{"formula": "Ni₂KSe₂", "sg": "I4/mmm", "xc": "vdW-DF-cx", "formation energy [eV/atom]": -0.53}
{"formula": "Ti3Co2Cu", "sg": "P4/mmm", "case": "+0.75% shear strain between [001] and [100]", "xc": "DFT (LDA)", "density of states within about 0.2 eV of the Fermi energy [states/eV per atom]": 1.218}
{"formula": "D1a Ni₄W", "xc": "DFT (r2SCAN)", "density of states within about 0.2 eV of the Fermi energy [states/eV per atom]": 0.875, "polycrystalline shear modulus in the Voigt-Reuss-Hill approximation [GPa]": 105.9, "polycrystalline Young's modulus (Hill) [GPa]": 279.9, "single-crystal elastic constant C11 [GPa]": 368.1, "single-crystal elastic constant C12 [GPa]": 193.2, "single-crystal elastic constant C13 [GPa]": 222.3, "measured": "Ni4W (alloy, Fm-3m): Young's modulus 253 GPa (film, nanoindentation)"}
{"formula": "GaInTe₂", "sg": "I222", "case": "under 0.5 GPa", "xc": "DFT (r2SCAN)", "maximum first-shell Ga–neighbour separation r_max [Å]": 3.627, "volumetric strain [%]": -1.983}
{"formula": "ZnCs₂Cl₃F₂", "sg": "Amm2", "case": "uniaxial strain ε = +1% along [010]", "xc": "DFT (r2SCAN)", "lattice constant a [Å]": 4.280, "b [Å]": 9.532, "c-axis length [Å]": 10.77, "theoretical density [g cm⁻³]": 3.593, "mean nearest-neighbor separation [Å]": 2.398, "minimum first-shell coordination distance d_min of Zn [Å]": 1.936}
{"formula": "CaH₂", "sg": "Fm-3m", "case": "input cell of Pbcn symmetry", "xc": "DFT (LDA)", "relative energy (rutile phase = 0) [meV atom⁻¹]": -124.0}
{"formula": "Sr2TeSe2", "sg": "I4/mmm", "case": "at 3 GPa", "xc": "LAK", "CBM effective mass [m₀]": 0.34}
{"formula": "Zn2SiO4", "sg": "I-42d", "case": "at 5 GPa", "xc": "rigid-ion Morse (force field)", "average volume per atom [Å^3/atom]": 10.9, "measured": "Zn2SiO4 (R-3) at ambient pressure: volume 12.42 Å³/atom (diffraction)"}
{"formula": "Bi₂Ag₂CsRb₃", "sg": "Pm", "xc": "optB88-vdW", "CBM effective mass [m₀]": 0.16}
{"formula": "MnPdRhFe", "sg": "I-4m2", "case": "under 6 GPa", "xc": "PBEsol+DMFT", "largest local d moment surviving at long times in the paramagnet [μ_B]": 3.519, "largest equal-time local magnetic moment of any d shell [μ_B]": 3.699}
{"formula": "GaNaTe₂", "sg": "P-4m2", "xc": "hybrid DFT (HSE06)", "lattice constant a [Å]": 4.289, "c-axis length [Å]": 7.464, "theoretical density [g cm⁻³]": 4.209, "mean nearest-neighbor separation [Å]": 2.750, "minimum first-shell coordination distance d_min of Te [Å]": 2.649, "maximum first-shell Te–neighbour separation r_max [Å]": 2.649}
{"formula": "Au2In2Sb", "sg": "P3m1", "case": "at 2 GPa", "xc": "BEEF-vdW", "average volume per atom [Å^3/atom]": 25.4}
{"formula": "RaRbF₆", "sg": "P3", "xc": "DFT (r2SCAN)", "theoretical band gap [eV]": 0.00}
{"formula": "HfSn2S4Se2", "sg": "Cm", "xc": "PET-MAD-S 1.6+D3(BJ) (machine-learned potential)", "remark": "without LO-TO splitting", "highest Γ-point phonon frequency [cm^-1]": 332}
{"formula": "ZnCoBa₂O₂S₂", "sg": "P3m1", "case": "in the unit cell of Sr₂CoZnO₂S₂", "xc": "DFT-PBEsol", "magnetic moment [μB per atom]": 0.37}
{"formula": "Pb₅CdS₂Se₄", "sg": "P1", "xc": "DFT (r2SCAN)", "theoretical band gap [eV]": 0.82}
{"formula": "Ag₆Ge₂O₇", "sg": "P2₁", "case": "uniaxial strain ε = +1% along [001]", "xc": "DFT (r2SCAN)", "average volume per atom [Å^3/atom]": 14.6, "measured": "unstrained Ag6Ge2O7 (P21): volume 14.50 Å³/atom (diffraction)"}
{"formula": "Pt₂PdCo₃", "sg": "Amm2", "xc": "PET-OMat-S (machine-learned potential)", "K0 [GPa]": 177}
{"formula": "Zn3Hg5S8", "sg": "Pm", "xc": "hybrid DFT (HSE06)", "formation energy [eV/atom]": -0.47}
{"formula": "C₃HClTe₃", "sg": "P2₁/c", "xc": "PBEsol+D3", "mh* (harmonic average over directions) [m₀]": 1.259}
{"formula": "In₄NAs₂Sb", "sg": "P-4m2", "xc": "DFT (r2SCAN)", "average volume per atom [Å^3/atom]": 26.1}
{"formula": "C₁₀H₂₀N₆NiO₈S₂", "sg": "P-1", "xc": "MACE-MPA-0+D3(BJ) (machine-learned potential)", "average volume per atom [Å^3/atom]": 10.1, "measured": "volume 9.36 Å³/atom (293 K, diffraction)"}
{"formula": "B19 IrW", "case": "+1.12% [001]/[100] shear strain", "xc": "HISS", "theoretical band gap [eV]": 0.00}
{"formula": "Ti₄C₃", "sg": "R-3m", "xc": "DFT (r2SCAN)", "theoretical density [g cm⁻³]": 4.681, "mean nearest-neighbor separation [Å]": 2.103, "lattice constant a [Å]": 3.074, "c-axis length [Å]": 29.58, "mean first-shell distance at the Ti site [Å]": 2.148}
{"formula": "Hg₄CdSeTe₄", "sg": "Imm2", "xc": "DFT-PBEsol", "formation energy [eV/atom]": -0.21}
{"formula": "ZnHgCd₂SeTe₃", "sg": "Pmm2", "xc": "DFT-PBEsol", "theoretical density [g cm⁻³]": 6.340, "mean nearest-neighbor separation [Å]": 2.641, "lattice constant a [Å]": 4.449, "b [Å]": 8.895, "c-axis length [Å]": 6.304, "mean bond length between the Cd site and its 4 nearest neighbours [Å]": 2.761}
{"formula": "InCoS2", "sg": "R-3m", "xc": "DFT (LDA)", "K0 [GPa]": 79}
{"formula": "Al₂SrAs₂", "sg": "R-3m", "xc": "DFT (r2SCAN)", "lattice constant a [Å]": 4.046, "c-axis length [Å]": 26.24, "theoretical density [g cm⁻³]": 3.903, "mean nearest-neighbor separation [Å]": 2.660}
{"formula": "MgY2Zn2Cd2", "sg": "P-1", "xc": "HSE03", "theoretical band gap [eV]": 0.00}
{"formula": "Pu2C3-type Y₂C₃", "xc": "rev-vdW-DF2", "density of states within about 0.4 eV of the Fermi energy [states/eV per atom]": 0.359}
{"formula": "Pb5S2Se2Te", "sg": "C2/m", "case": "-0.75% uniaxial strain along [010]", "xc": "hybrid DFT (HSE06)", "theoretical Eg^dir [eV]": 0.825, "elastic strain energy [meV atom⁻¹]": 0.689, "uniaxial tensile stress (negative in compression) [GPa]": -0.968}
{"formula": "AuCaO₂", "sg": "Cmmm", "xc": "GAM", "density of states within about 0.2 eV of the Fermi energy [states/eV per atom]": 0.083, "polycrystalline shear modulus in the Voigt-Reuss-Hill approximation [GPa]": 38.94, "polycrystalline Young's modulus (Hill) [GPa]": 102.4, "Poisson's ratio (Voigt–Reuss–Hill average)": 0.315, "longitudinal wave velocity of the polycrystalline aggregate [km s⁻¹]": 4.362, "polycrystalline transverse sound velocity [km s⁻¹]": 2.267}